{"compound": "NbSi", "space_group": "Cmcm", "method": "r²SCAN", "shear elastic modulus [GPa]": 106, "elastic modulus [GPa]": 271}
{"compound": "NbPZr", "space_group": "Pnma", "system": "(112)-oriented surface", "method": "r²SCAN", "work function φ [eV]": 3.80}
{"compound": "LuSc(BO3)2", "space_group": "R-3", "method": "r²SCAN", "compression modulus [GPa]": 168}
{"compound": "CrO6TeY", "space_group": "P-31c", "method": "a test of r²SCAN's magnetic order (no splitting calculated)", "remark": "not an altermagnet", "HSE06-calculated average altermagnetic (AM) splitting of opposite-spin bands [eV]": 0.000}
{"compound": "zinc-blende ZnS", "space_group": "F-43m", "method": "HSEsol", "magnetization M [μ_B/atom]": 0.00}
{"compound": "Ba(BrO3)2", "space_group": "C2/c", "method": "r²SCAN+rVV10", "ΔE_f [eV/atom]": -0.80, "expt.": "formation enthalpy -752.7 kJ/mol (compiled standard thermochemical table)"}
{"compound": "L21 AlFe2V", "method": "r²SCAN", "crystallographic density D_x [g/cm^3]": 6.96, "decomposition energy ΔE_d (compound minus competing phases) [meV per atom]": -43, "E_coh per atom [eV/atom]": 4.66}
{"compound": "Sn2Te3", "space_group": "R-3m", "method": "r²SCAN+rVV10", "crystallographic density D_x [g/cm^3]": 6.47, "decomposition energy ΔE_d (compound minus competing phases) [meV per atom]": -1, "E_coh per atom [eV/atom]": 3.09, "Fermi-level density of states [per eV per atom]": 0.45}
{"compound": "Mn5Co6Ge", "space_group": "Immm", "method": "r²SCAN", "ΔE_f [eV/atom]": -0.17}
{"compound": "AlInO3", "space_group": "P63/mmc", "method": "G0W0 with the Bethe-Salpeter equation (from r²SCAN)", "lowest direct excitonic transition energy from G₀W₀ and the Bethe–Salpeter equation [eV]": 4.95, "calculated E_b of the optical-gap exciton [eV]": 0.31}
{"compound": "FeAlTiO5", "space_group": "C2/m", "method": "r²SCAN+U", "compression modulus [GPa]": 188}
{"compound": "Co4Zn3", "space_group": "I4/mmm", "method": "r²SCAN", "crystallographic density D_x [g/cm^3]": 8.62, "decomposition energy ΔE_d (compound minus competing phases) [meV per atom]": 58, "E_coh per atom [eV/atom]": 3.32, "Fermi-level density of states [per eV per atom]": 0.50}
{"compound": "scandium oxysulfide", "space_group": "P63/mmc", "method": "r²SCAN+rVV10", "magnetization M [μ_B/atom]": 0.00}
{"compound": "thallium hexachlorostannate", "space_group": "Fm-3m", "method": "r²SCAN+rVV10", "crystallographic density D_x [g/cm^3]": 5.11, "decomposition energy ΔE_d (compound minus competing phases) [meV per atom]": -81, "E_coh per atom [eV/atom]": 3.09}
{"compound": "C4Nb5Ti", "space_group": "R-3m", "method": "r²SCAN", "V/N [Å³ per atom]": 12.8}
{"compound": "AlCdSSb", "space_group": "Pca21", "method": "HSE06", "calculated bandgap energy [eV]": 1.93}
{"compound": "greenockite (cadmium sulphide)", "method": "r²SCAN", "ΔE_f [eV/atom]": -0.81, "expt.": "formation enthalpy -161.9 kJ/mol (greenockite, 298.15 K)"}
{"compound": "Hg2Cd2ZnSe5", "space_group": "C2", "method": "r²SCAN+rVV10", "compression modulus [GPa]": 56}
{"compound": "Ba5La3Se8", "space_group": "R-3m", "method": "r²SCAN", "compression modulus [GPa]": 50}
{"compound": "AgSbTe", "space_group": "Pnma", "system": "(100)-oriented surface", "method": "r²SCAN+rVV10", "surface energy σ [J/m2]": 0.33}
{"compound": "MnTiO3", "space_group": "Pnma", "method": "r²SCAN+U", "ΔE_f [eV/atom]": -2.79, "expt.": "MnTiO3 (hexagonal, R-3): formation enthalpy -1359 kJ/mol (298 K)"}
{"compound": "Cl4MgNa2", "space_group": "Pbam", "method": "HSE06", "calculated minimum vertical gap between the valence and conduction bands [eV]": 6.41}
{"compound": "As2Mn2NiV", "space_group": "Pmc21", "method": "r²SCAN", "magnetization M [μ_B/atom]": 0.00}
{"compound": "In3S6Sc", "space_group": "R3", "method": "HSE06", "calculated minimum vertical gap between the valence and conduction bands [eV]": 2.51}